compound	symmetry	method	V/N [Å³ per atom]	observed
rhombohedral LuBi(BO$_3$)$_2$	R$\bar{3}$	DFT-HSE06	12.2	-
RbCu2TaSe4	Ama2	DFT-r2SCAN	27.0	volume 26.66 Å³/atom (diffraction)
tetragonal MnIrAl$_2$	P4/mmm	DFT-r2SCAN	13.6	-
α-cesium perrhenate	I4$_1$/amd	DFT-r2SCAN	21.5	-
alpha-nickel orthosilicate	-	DFT-HSE06	10.1	volume 10.11 Å³/atom (diffraction)
MoCoPt2	P4/mmm	DFT-r2SCAN	14.3	-
Al4CON2	I-42m	r2SCAN+rVV10	10.7	-
Hf2SnC MAX phase	P63/mmc	DFT-r2SCAN	17.3	-